monoclinic Cu5 Ni3 (Cm) by PBEsol (remark: doubtful) → near-Fermi-level density of states (DOS, window half-width ≈ 0.2 eV) 0.771 states/eV per atom
In2NP (P3m1), +0.8% biaxial strain in the (10-10) plane by PET-OMat-S (machine-learned potential) → strain energy 1.087 meV/atom, average in-plane stress (tensile positive) 1.067 GPa
tetragonal Mn1 Ni1 V2 (P4/mmm) by vdW-DF-cx → ΔHf -0.16 eV/atom
orthorhombic Co2 Fe4 Ni1 Pt1 (Amm2), -1.2% uniaxial strain parallel to [100] by EAM (force field) (remark: doubtful: it relaxed to a cell whose proportions differ from the given one's by over 8%) → strain energy 0.433 meV/atom, uniaxial normal stress (compression negative) -1.010 GPa
orthorhombic H2TeO4 (metatelluric acid) (P212121) by r2SCAN+D3(BJ) → longest center-to-vertex distance in the H coordination polyhedron 1.005 Å
ZrSnS4, sheet by PBEsol → E_vac − E_CBM 6.30 eV
Ba3SO6, sheet by LDA → E_vac − E_VBM 4.70 eV
monoclinic CuGaSe2 (CGSe) (Cm) by LDA → energy per atom referenced to the I-42d atomic arrangement 65.69 meV/atom
monoclinic ordered Mg0.375Cd0.625Te (Pm) by PW91 → theoretical band-gap energy 1.09 eV
monoclinic Cs2 Hf1 S3 (P21/m), -2.25% uniaxial strain parallel to [001] by GLLB-SC → theoretical band-gap energy 3.06 eV
LaYCr2O6 (R3) by RPBE → magnetization M 0.00 Bohr magnetons per atom
tetragonal InBi (indium monobismuthide) (P4/nmm) by LDA → avg. Fermi velocity vF 6.828 10⁵ m/s
RuNb2WC4 (Pmm2) by SCAN (remark: doubtful: it includes the strain energy of another functional's geometry) → ΔHf -0.06 eV/atom
zinc-blende ZnS (F-43m) by LDA → cell volume per atom 18.7 A^3/atom [expt.: volume 19.84 Å³/atom (diffraction)]
B1 lanthanum monotelluride by PET-OMAD-S (machine-learned potential) → bulk modulus B0 78 GPa [expt.: bulk modulus 60.6 GPa]
orthorhombic MgSiP2 (magnesium silicon diphosphide) (Pna21) by PBE → lattice parameter a 6.613 Å, lattice parameter b 8.083 Å, lattice parameter c 6.379 Å, ρ 2.227 g cm⁻³, nearest-neighbor distance averaged over all atoms 2.327 Å [expt.: MgSiP2 (chalcopyrite, I-42d): density 2.29 g/cm³ (from lattice constants)]